formula  symmetry  case  theory  calculated lowest direct bandgap [eV]  experimental value
t-hafnium dioxide  -  -  N12-SX  6.707  HfO2 (monoclinic, P21/c): smallest direct gap = 5.61 eV (powder, 300 K, diffuse reflectance)
Al2As3In2P  P3m1  biaxial ε∥ = +1.2%, (10-10) plane  TASK  1.733  -